Comparing methods with experiment: lattice constant c

Hf5Sn3 (P63/mcm): expt.: 5.708 Å (powder X-ray diffraction); 5.737 Å (diffraction); 5.823 Å (diffraction) | calculated: r2SCAN+rVV10 5.682 Å; HSE06 5.705 Å; AM05 5.648 Å; LDA 5.599 Å; PBEsol 5.652 Å
Sc4Zr3O12 (R-3): expt.: 8.71 Å (X-ray diffraction) | calculated: PBE 27.79 Å
EuCu4P3 (P4/mmm): expt.: 7.44 Å (293 K, diffraction) | calculated: PBEsol 7.384 Å
Cs3CdBr5 (I4/mcm): expt.: 15.862 Å (diffraction) | calculated: r2SCAN 15.99 Å; HSE06 16.11 Å
CaAuAs (P63/mmc): expt.: 7.939 Å (hexagonal, powder XRD) | calculated: r2SCAN 7.985 Å; PBEsol 7.859 Å
NaNdS2 (R-3m): expt.: 20.024 Å (powder, diffraction) | calculated: PBE 19.89 Å
anti-CdI2-type Ag2F: expt.: 5.71 Å (anti-CdI2 type); 5.691 Å (anti-CdI2 type); 5.688 Å (20 K, neutron powder diffraction); 5.688 Å (diffraction) | calculated: PBEsol 5.738 Å; PBE 5.787 Å; r2SCAN 5.723 Å
Ruddlesden–Popper Li2SrTa2O7 (I4/mmm): expt.: 18.2 Å (diffraction) | calculated: PBEsol 18.17 Å; r2SCAN 18.13 Å; PBE 18.49 Å